Computed values

Crystal	Space group	Case	Functional	Remark	Result	measured
orthorhombic CaMg2S3	#71	-	PET-OMAD-S (machine-learned potential)	-	volume 19.1 Å3/atom	-
CsRbTlInTe2	Pm	-	r2SCAN	-	hole effective mass m_h* harmonically averaged over directions 0.955 m0; largest normal-mode wavenumber at the simulation cell's Brillouin-zone center 127.2 cm-1; enthalpy of mixing ΔH_mix from the Pm end members Cs2TlInTe2 and Rb2TlInTe2 -1.867 meV atom⁻¹	-
tetragonal PtSi3Sr	#107	-	PET-OMAD-S (machine-learned potential)	-	lowest zone-center optical phonon frequency (negative if imaginary) 116.7 cm-1	-
orthorhombic N5Nb4V	#38	-	HSE06	doubtful: it includes the strain energy of another functional's geometry	heat of formation -1.25 eV atom⁻¹	-
monoclinic In3Sc2Te6Y	#12	-	HSE06	-	theoretical E_g 0.17 eV	-
K4Ca4BiAs3	I4mm	-	PBEsol	-	direction-averaged optical dielectric constant 6.248; long-wavelength refractive index n_∞ averaged over polarisation directions 2.500	-
tetragonal Al3PdSr	#107	-	PBEsol	-	stiffness matrix element C33 119.8 GPa; stiffness matrix element C44 42.03 GPa; Poisson's ratio (Voigt–Reuss–Hill average) 0.285; longitudinal wave speed c_L in a polycrystal 5.271 km/s; shear sound speed (polycrystalline) 2.890 km/s; Θ_D (elastic) 350.5 K	-
cubic CoFeSiW	#216	lattice fixed to that of NbFeCoSi	BEEF-vdW	-	magnetization M 0.67 μB per atom	-
trigonal S3SeTaW	#156	-	LDA	-	heat of formation -0.99 eV atom⁻¹	-
cubic AlAsO4	#227	-	AM05	-	volume 10.8 Å3/atom	AlAsO4 (P3121): volume 13.68 Å³/atom (diffraction)
MgZrO3	Imma	-	DD-RSH-CAM	-	theoretical direct gap E_g,dir 6.004 eV	-
monoclinic AlGaI8Li2	#5	-	HSEsol	doubtful: it includes the strain energy of another functional's geometry	enthalpy of mixing ΔH_mix from the I-4 end members LiGaI4 and LiAlI4 0.040 meV atom⁻¹	-
cubic Mo3Pd	#223	-	mBEEF	-	theoretical E_g 0.00 eV	-
orthorhombic BCuTi	#63	under biaxial strain of -2.25% in the (001) plane, other dimensions fixed	PBEsol	-	density of states within about 0.2 eV of the Fermi energy 0.335 states/eV per atom; strain energy 16.40 meV atom⁻¹; ⟨σ_∥⟩ (tension positive) -11.60 GPa	-
tetragonal As2KMg2Na	#99	-	MACE-MPA-0 (machine-learned potential)	-	volume 25.5 Å3/atom	-
InBiO4	P2/c	-1.5% biaxial strain in the (001) plane	r2SCAN	without LO-TO splitting	highest phonon wavenumber at q = 0 (without LO–TO splitting) 684 cm-1	-
weberite-type La3O7Ta	-	-3% [010] uniaxial strain	r2SCAN	-	lowest zone-center optical phonon frequency (negative if imaginary) 53.61 cm-1; direction-averaged optical dielectric constant 4.519; long-wavelength refractive index n_∞ averaged over polarisation directions 2.126	-
tetragonal Ag2KRbSe2	#99	-	r2SCAN	-	density ρ 5.050 g/cm³; ⟨d_NN⟩ 2.997 Å; unit cell dimension a 4.570 Å; cell length c 7.845 Å; mean bond length between the Ag site and its 4 nearest neighbours 2.807 Å	-
tetragonal AlCuRh2	#123	-	MACE-MPA-0 (machine-learned potential)	-	heat of formation -0.55 eV atom⁻¹	-
rhombohedral CsSbTe2	#160	-	r2SCAN	-	density ρ 5.301 g/cm³; ⟨d_NN⟩ 3.292 Å; unit cell dimension a 4.532 Å; cell length c 26.93 Å; mean bond length between the Cs site and its 6 nearest neighbours 3.830 Å	-
tetragonal CaGeN	#129	+1% [001] uniaxial strain	MACE-MPA-0 (machine-learned potential)	-	volume 16.1 Å3/atom	-
cubic FeRu3Sc4	#229	-	MS0	-	density of states within about 0.4 eV of the Fermi energy 0.696 states/eV per atom; spin polarisation in the vicinity of the Fermi level -29.60 %; largest local magnetic moment (spin contribution) 2.864 μ_B	-
monoclinic AlAu2	#11	-	r2SCAN	without LO-TO splitting	highest phonon wavenumber at q = 0 (without LO–TO splitting) 287 cm-1	-
orthorhombic BaHg2	#74	-	SevenNet-l3i5 (machine-learned potential)	without LO-TO splitting	highest phonon wavenumber at q = 0 (without LO–TO splitting) 88 cm-1	-